Simulation summary

MACE-MPA-0 (machine-learned potential) run on YCuOTe [P3m1] finished: atomic volume = 21.4 Å3/atom
rev-vdW-DF2 run on CoNiO4 [Amm2] finished: atomic volume = 9.0 Å3/atom
GGA-PBEsol run on ordered W0.5Mo0.5 [P2/m], (001) biaxial strain, ε = +1% finished: atomic volume = 15.7 Å3/atom
EAM (force field) run on FeCoNi2 [Pmmm], (001) biaxial strain, ε = -3% finished: atomic volume = 10.7 Å3/atom
PET-OMat-S (machine-learned potential) run on TmHg [Pm-3m] finished: atomic volume = 24.8 Å3/atom [measured: volume = 23.96 Å³/atom (diffraction)]
GGA-PBEsol run on Zr2V3W4Mo [Cmm2], uniaxially strained by +1% along [010] finished: atomic volume = 15.8 Å3/atom
DFT-LDA run on Hf5C3Ta2 [C2/m], under 3 GPa finished: atomic volume = 14.9 Å3/atom
CHGNet 0.3.0 (machine-learned potential) run on Ruddlesden-Popper Ba2PbO4 [I4/mmm] finished: atomic volume = 18.5 Å3/atom [measured: volume = 17.44 Å³/atom (diffraction)]
PET-OMAD-S+D3(BJ) (machine-learned potential) run on PbSnSb2 [R3m] finished: atomic volume = 37.8 Å3/atom
SevenNet-l3i5 (machine-learned potential) run on ordered Sn0.25Si0.75O2 [Cmmm], ordered, space group Cmmm finished: atomic volume = 9.1 Å3/atom
r2SCAN+D3(BJ) run on WNb3Se7Te [P3m1], (0001) biaxial strain, ε = +1.5% finished: atomic volume = 22.9 Å3/atom
MACE-MPA-0 (machine-learned potential) run on Cs2ZnSeSO6 [R3m] finished: atomic volume = 18.3 Å3/atom
SevenNet-l3i5 (machine-learned potential) run on SnGeSi2O8 [Cmm2], (100) biaxial strain, ε = +0.8% finished: atomic volume = 9.6 Å3/atom
GGA-PBE run on CsCl-type MnRh finished: atomic volume = 14.1 Å3/atom [measured: volume = 14.10 Å³/atom (diffraction)]
PET-OMat-S (machine-learned potential) run on Sc3InAlN5 [R3m] finished: atomic volume = 11.2 Å3/atom
MACE-MPA-0+D3(BJ) (machine-learned potential) run on In2GeSnO7 [Cm] finished: atomic volume = 14.0 Å3/atom
GGA-PBEsol run on SrLaGaO4 [I4mm], uniaxially strained by +2% along [110] finished: atomic volume = 13.3 Å3/atom
WC run on cubic perovskite SrNbO3, (001) biaxial strain, ε = -0.5% finished: atomic volume = 13.0 Å3/atom [measured: unstrained SrNbO3 (Pnma): volume = 13.07 Å³/atom (diffraction)]
PET-OMat-S (machine-learned potential) run on TlInAsBr [Fmmm] finished: atomic volume = 30.9 Å3/atom
r2SCAN meta-GGA run on MgZnO2 [P3m1], -2% biaxial strain in the (10-10) plane finished: atomic volume = 9.3 Å3/atom
MACE-MPA-0 (machine-learned potential) run on LiV2O4 [Fd-3m] finished: atomic volume = 11.0 Å3/atom [measured: volume = 10.00 Å³/atom (295 K, diffraction)]
r2SCAN+rVV10 run on ZnCdPb2O4 [P4mm] finished: atomic volume = 15.9 Å3/atom
PBE+U run on NaMnRuO4 [P4322] finished: atomic volume = 12.2 Å3/atom
MACE-MPA-0 (machine-learned potential) run on Fe2Co2N [P4/mmm], (001) biaxial strain, ε = +0.8% finished: atomic volume = 10.6 Å3/atom
WC run on CdSnSeTe [R3m] finished: atomic volume = 27.2 Å3/atom
MACE-MPA-0 (machine-learned potential) run on SnCO4 [P4/nbm] finished: atomic volume = 9.3 Å3/atom
PET-MAD-S 1.6 (machine-learned potential) run on Na4BaN2 [I41/amd] finished: atomic volume = 21.6 Å3/atom
PET-MAD-S 1.6 (machine-learned potential) run on Mg5ZnP2BiAs [Amm2] finished: atomic volume = 24.0 Å3/atom
GGA-PBE run on CaSbO3 [Pm-3m] finished: atomic volume = 14.7 Å3/atom
GGA-PBE run on Ti6GaSb [P-6m2], under 5 GPa finished: atomic volume = 16.5 Å3/atom
SevenNet-l3i5 (machine-learned potential) run on H2CdGeO4 [Pm], (001) biaxial strain, ε = -2% finished: atomic volume = 9.2 Å3/atom
SevenNet-0 (machine-learned potential) run on HfTiSi2 [Pmn21], +1% uniaxial strain along [100] finished: atomic volume = 16.1 Å3/atom